DFT results

Calculations on Lu₆Y₆Ni₂CuGa₃Ge₆ (#11) with DFT (PBEsol) yield a shear modulus G of 47 GPa and an E of 119 GPa.
With DFT (r2SCAN), we obtain for Ta3C2 (Fddd) a net spin moment of 0.00 μB per atom.
Calculations on Rb₂SrTaO₃N (#7) with DD-RSH-CAM with spin-orbit coupling yield a theoretical band-gap energy of 5.67 eV.
With DD-r2SCANH with spin-orbit coupling, we obtain for Ge₂S₃ (#162) an energy by which the lowest direct gap exceeds the band gap with the DD-r2SCANH functional of 0.00 eV.
With DFT (PBEsol), we obtain for Ti3Mo2B4C4 (R-3m) an atomic volume of 9.1 Å³ per atom.
Calculations on PbY₆Ge₂S₁₄ (#143) with hybrid DFT (HSE06) yield a theoretical band-gap energy of 2.11 eV.
Calculations on AgMg₂GaSe₄ (#121) with r2SCAN+rVV10 yield a shear modulus G of 17 GPa and an E of 46 GPa.
With r2SCAN+rVV10, we obtain for Sn4O5F6 (C2/m) a shear modulus G of 42 GPa and an E of 103 GPa.
With DFT (r2SCAN), we obtain for HfZnGa₂ (#139) a calculated density of 9.66 g/cm3, an energy relative to the most stable decomposition products of 69 meV/atom, an E_coh of 3.73 eV/atom and a Fermi-level density of states of 0.26 per eV per atom.
Calculations on the neutral point defect v_N in TiVRe₁₀N₆ (#187) (N-rich) with DFT (r2SCAN) yield a formation energy of 0.38 eV.
Calculations on BaZrTeO₆(0001) surface (#149) with DFT (r2SCAN) yield an ionization potential (IP) of 4.78 eV.
Calculations on Ni₇RhAs₇Se₈S (#1) with DFT (r2SCAN) yield a heat of formation of -0.34 eV/atom.
Calculations on TiSnO₄ (#13) with DFT (r2SCAN) yield an atomic volume of 11.0 Å³ per atom.
Calculations on cubic hafnium pyrovanadate (#205) with r2SCAN+U yield a calculated density of 3.73 g/cm3 and an energy relative to the most stable decomposition products of -39 meV/atom.
Calculations on the (114) surface of Ni2CuSi (I4/mmm) (no spin) with DFT (r2SCAN) yield a WF of 4.79 eV.
With r2SCAN, averaged at 300 K, over all directions, we obtain for Cu₂GaAlO₄ (#164) a direction-averaged hole mass of 3.19 m_0.
With a search for surface states (r2SCAN), we obtain for Ga₂Ge₂O₇ (#10) a theoretical intrusion of empty surface bands into the bulk gap of 0.34 eV, a theoretical band gap narrowing due to occupied surface states of 0.18 eV and a theoretical part of the energy gap E_g taken up by surface states of 0.52 eV.
With r2SCAN+rVV10, we obtain for TaI2Cl2 (Immm) a heat of formation of -1.11 eV/atom.
Calculations on RbPb₄(AsO₄)₃ (#173) with r2SCAN+rVV10 yield an energy relative to the most stable decomposition products of -10 meV/atom.
With r2SCAN+U, we obtain for NiTi₃O₈ (#65) a net spin moment of 0.00 μB per atom.
With r2SCANh, we obtain for CuBS₂ (#122) a theoretical band-gap energy of 2.60 eV. As measured, CuBS2 (I-42d) has a band gap of 3.61 eV (powder, UV-Vis diffuse reflectance).
With r2SCAN+rVV10, we obtain for tantalum oxytribromide (#12) a calculated density of 5.62 g/cm3, an energy relative to the most stable decomposition products of -8 meV/atom and an E_coh of 4.78 eV/atom.
With vdW-DF-cx, we obtain for Ti₂CBi₂(0001) surface (#166) a surface energy of 0.20 J/m^2.
Calculations on Y₂Zr₄O₁₁ (#8) with DFT (r2SCAN) yield a net spin moment of 0.00 μB per atom.
With DFT (r2SCAN), we obtain for SrMgSiO₄ (#62) a heat of formation of -3.18 eV/atom.
Calculations on MgAuGa(1 1 0) surface (#62) with DFT (r2SCAN) yield a surface energy of 0.91 J/m^2.
Calculations on Li₃Sc₄O₅ (#164) with r2SCAN+rVV10 yield a net spin moment of 0.00 μB per atom.
Calculations on NaLuPt₆Ag₂B₂(0001) surface (#160) with DFT (r2SCAN) yield a surface energy of 1.06 J/m^2.
Calculations on Hf₃Ti₃C₄Bi₂ (#156) with DFT (r2SCAN) yield a B_0 of 152 GPa.
Calculations on the (40-1) surface of NaCaNd3GeS4 (Cm) with DFT (r2SCAN) (remark: may be polar) yield a surface energy of 0.60 J/m^2.
Calculations on BaSr₂AlO₄F (#140) with DFT (r2SCAN) yield a net spin moment of 0.00 μB per atom.
Calculations on ZrNiP₂ (#129) with DFT (r2SCAN) yield an atomic volume of 14.5 Å³ per atom.